{"formula": "Tl₂CoMnO₆", "sg": "P2₁/c", "xc": "r²SCAN+U", "formation enthalpy [eV/atom]": -1.25}
{"formula": "Pt₅Te₆", "sg": "R3̄m", "xc": "r²SCAN+rVV10", "formation enthalpy [eV/atom]": -0.39}
{"formula": "Hf₂TiPt₃Zn₃", "sg": "Pnma", "xc": "r2SCAN", "formation enthalpy [eV/atom]": -0.78}
{"formula": "Ga2Se5", "sg": "I4/m", "xc": "r²SCAN+rVV10", "formation enthalpy [eV/atom]": -0.46}
{"formula": "YCoC", "sg": "P4₂/mmc", "xc": "r2SCAN", "formation enthalpy [eV/atom]": -0.37}
{"formula": "CeBiNSe₂", "sg": "P4/nmm", "xc": "r2SCAN", "formation enthalpy [eV/atom]": -1.14}
{"formula": "V7Fe9Sb8", "sg": "F-43m", "xc": "r2SCAN", "formation enthalpy [eV/atom]": -0.07}
{"formula": "Rh3Ir5Sb8Se6S2", "sg": "P1", "xc": "r2SCAN", "formation enthalpy [eV/atom]": -0.58}
{"formula": "Ba₂Au₃Zn", "sg": "Fmmm", "xc": "r2SCAN", "formation enthalpy [eV/atom]": -0.71}
{"formula": "Ta₂Ru₄ZnSi", "sg": "P4/mmm", "xc": "r²SCAN+rVV10", "formation enthalpy [eV/atom]": -0.61}
{"formula": "Pa2Ir2Sn", "sg": "P4/mbm", "xc": "r2SCAN", "formation enthalpy [eV/atom]": -0.92}
{"formula": "MgBe3Se4", "sg": "P-43m", "xc": "r²SCAN+rVV10", "formation enthalpy [eV/atom]": -0.99}
{"formula": "Zr₂B₂C", "sg": "R3̄m", "xc": "PBEsol", "formation enthalpy [eV/atom]": -0.99}
{"formula": "K₄Mg₃ZnAs₄", "sg": "P4̄2m", "xc": "r2SCAN", "formation enthalpy [eV/atom]": -0.79}
{"formula": "scandium monosulfide", "sg": "P6₃/mmc", "xc": "r²SCAN+rVV10", "formation enthalpy [eV/atom]": -2.10, "observed": "ScS (Fm-3m): formation enthalpy = -2.14 eV/atom (powder, 298 K, mass-loss Knudsen effusion)"}
{"formula": "BeZr6I12", "sg": "R-3", "xc": "r2SCAN", "formation enthalpy [eV/atom]": -1.05}
{"formula": "Sn2Sb", "sg": "P-3m1", "xc": "r²SCAN+rVV10", "formation enthalpy [eV/atom]": 0.04}
{"formula": "Rb₆PdH₂", "sg": "I4/mmm", "xc": "r²SCAN+rVV10", "formation enthalpy [eV/atom]": -0.10}
{"formula": "AgIrS₂", "sg": "R3̄m", "xc": "HSE06", "formation enthalpy [eV/atom]": -0.47}
{"formula": "Al(NH3)Br3", "sg": "R3m", "xc": "rev-vdW-DF2", "formation enthalpy [eV/atom]": -0.84, "observed": "Al(NH3)Br3 (phase not stated): formation enthalpy = -177.6 kcal/mol (298 K)"}
{"formula": "Tl₂CdGeTe₄", "sg": "I4̄2m", "xc": "r2SCAN", "formation enthalpy [eV/atom]": -0.34}
{"formula": "KNb₃C₂S₂", "sg": "P6₃/mmc", "xc": "r2SCAN", "formation enthalpy [eV/atom]": -0.92}
{"formula": "zirconium germanate", "sg": "I4₁/amd", "xc": "HSE06", "formation enthalpy [eV/atom]": -2.65}
{"formula": "HfGe", "sg": "Pnma", "xc": "r2SCAN", "formation enthalpy [eV/atom]": -0.70}
{"formula": "Ta₃Te₄", "sg": "P6₃/m", "xc": "r²SCAN+rVV10", "formation enthalpy [eV/atom]": -0.35}
{"formula": "Li2B3C13", "sg": "P-6m2", "xc": "r2SCAN", "formation enthalpy [eV/atom]": -0.07}
{"formula": "BaNi₂F₆", "sg": "P4/m", "xc": "r²SCAN+U", "formation enthalpy [eV/atom]": -2.92}
{"formula": "InMoTe3", "sg": "Pm", "xc": "r²SCAN+rVV10", "formation enthalpy [eV/atom]": -0.28}
{"formula": "Ba4Sr4PbFe4Hf2O16Br6", "sg": "Pmna", "xc": "r²SCAN+U", "formation enthalpy [eV/atom]": -2.66}
{"formula": "ordered Hg₀.₅Zn₀.₅Se", "sg": "I4̄2d", "xc": "HSE06", "formation enthalpy [eV/atom]": -0.59}
{"formula": "Sc₄As₃Se", "sg": "Cmmm", "xc": "r2SCAN", "formation enthalpy [eV/atom]": -1.70}
{"formula": "Cu₃In", "sg": "Pmmn", "xc": "r²SCAN+rVV10", "formation enthalpy [eV/atom]": -0.01}